Computed values

In experiments on In0.25Ga0.75N (alloy, P63mc), the band gap is 2.55 eV (film, 105 nm, 295 K, optical transmission). We ran GGA-PBE on ordered In0.25Ga0.75N (space group Pm, #6) and found that its theoretical minimum vertical band gap is 0.824 eV.
When Ca3ZnO4 (space group Pm-3m, #221) is calculated with r²SCAN, the volume per atom is 12.9 A^3/atom.